VCa₃N₃ [Cmcm] by r2SCAN+rVV10 -> D_calc 3.23 g/cm^3, formation energy with respect to competing phases -34 meV/atom, E_coh 5.02 eV/atom
Ta₄PdCo₂Se₁₂ [C2/m] by r2SCAN+rVV10 -> volume 21 Å^3/atom
Th₃BeO₇ [C222₁] by r2SCAN -> net spin moment 0.0 μ_B/atom
Cd₂BaAs₂ [I4/mmm] by HSE06 -> formation energy with respect to competing phases 71 meV/atom
FeSi2 [Fm-3m] by r2SCAN -> volume 13 Å^3/atom [measured: FeSi2 (P4/mmm): volume = 12.47 Å³/atom (diffraction)]
FeCuSrS₃ [Cmcm] by r2SCAN -> D_calc 4.42 g/cm^3, E_coh 4.25 eV/atom, DOS(EF) 0.104 per eV per atom
Al₂YEuO₆ [Pmc2₁] by PBE -> calculated E_gap 0.0 eV
AcTeF [P6̄m2] by r2SCAN+rVV10 -> volume 26 Å^3/atom
Ni₃Co₂Th [Cmmm] by r2SCAN -> D_calc 10.45 g/cm^3, E_coh 5.13 eV/atom, DOS(EF) 0.809 per eV per atom
gallium(III) phosphate [I4̄] by r2SCAN -> r2SCAN high-frequency relative permittivity 2.36 [measured: GaPO4 (P3121): electronic permittivity = 2.57 (optical)]
cubic barium sulphate by PBE -> D_calc 3.84 g/cm^3, formation energy with respect to competing phases 136 meV/atom, E_coh 5.00 eV/atom [measured: BaSO4 (Pnma): cohesive energy = 2929 kJ/mol (298 K, standard enthalpy of atomisation); BaSO4 (orthorhombic, Pnma): density = 4.5 g/cm³ (298 K)]
Sn₂Nb [Fddd] by PBE -> elastic shear modulus 47.6 GPa, tensile modulus 123 GPa